DFT results

We ran HSE06 on Ir4As4TeSe3 (R3) and found that its cell volume per atom is 18 Å3/atom.
We ran r²SCAN on MgHg2S3 (Cc) (+1.2% uniaxial strain along [010]) and found that its cell volume per atom is 25 Å3/atom.
When Cu2AlBSe4 (I-4) is calculated with PBEsol, the cell volume per atom is 19 Å3/atom.
When PtPdS4 (P21/c) is calculated with rVV10, the cell volume per atom is 20 Å3/atom.
When Sc3TiIn4 intermetallic (I4/mmm) is calculated with r²SCAN, the cell volume per atom is 22 Å3/atom.
When Rb2MgGeTe4 (I-42m) (+0.8% equibiaxial strain in (100)) is calculated with r²SCAN, the cell volume per atom is 36 Å3/atom.
We ran PBEsol on barium tungsten oxide (BaWO4) (P21/m) and found that its cell volume per atom is 14 Å3/atom.
We ran SOGGA on MnPtNi2 intermetallic (C2/m) and found that its cell volume per atom is 12 Å3/atom.
When CsKGaInCl6 (R3) is calculated with r²SCAN, the cell volume per atom is 30 Å3/atom.
When Sr4PtPd (C2/m) is calculated with PET-OMat-S (machine-learned potential), the cell volume per atom is 40 Å3/atom.
We ran MACE-MPA-0 (machine-learned potential) on Ti3Mg2 (R-3m) (-1.6% biaxial strain in the (0001) plane) and found that its cell volume per atom is 18 Å3/atom.
When Sr2GaSi3 (strontium gallium silicide) (Pmm2) is calculated with HISS+SOC, the cell volume per atom is 23 Å3/atom.
When In4HgSeTe2 (P2/m) (under an applied pressure of 1 GPa) is calculated with HSEsol, the cell volume per atom is 27 Å3/atom.
We ran OFR2 on Au5Pb intermetallic (R32) and found that its cell volume per atom is 19 Å3/atom.
When Nb2MoIn9 intermetallic (Fmmm) is calculated with PET-OMat-S (machine-learned potential), the cell volume per atom is 21 Å3/atom.
We ran r²SCAN on Ni2Ga2Si (nickel gallium silicide) (P-3m1) and found that its cell volume per atom is 13 Å3/atom.
When Sc4Au3Tl intermetallic (R-3m) (under an applied pressure of 3 GPa) is calculated with r2SCAN+D3(BJ)-ATM, the cell volume per atom is 19 Å3/atom.
When Ca2AgSb (calcium silver antimonide) (Fm-3m) is calculated with PBEsol, the cell volume per atom is 26 Å3/atom.
Measurements on Pt2Si (I4/mmm) find a volume of 15.49 Å³/atom (diffraction). When Pt2Si (I4/mmm) is calculated with MACE-MPA-0 (machine-learned potential) (remark: doubtful), the cell volume per atom is 16 Å3/atom.
When V2In intermetallic (I4/mmm) (-2% equibiaxial strain in (001)) is calculated with PBEsol, the cell volume per atom is 15 Å3/atom.
When MoRh (R-3m) is calculated with optPBE-vdW, the cell volume per atom is 15 Å3/atom.
We ran WC on Ba3Sc2Cu2O5Se2 (I4/mmm) and found that its cell volume per atom is 17 Å3/atom.
When CdZnSeTe (P3m1) is calculated with PET-OMat-S (machine-learned potential), the cell volume per atom is 30 Å3/atom.
We ran SCAN+rVV10 on Hf3PtAl3Si2 (hafnium platinum aluminum silicide) (P-62m) and found that its cell volume per atom is 16 Å3/atom.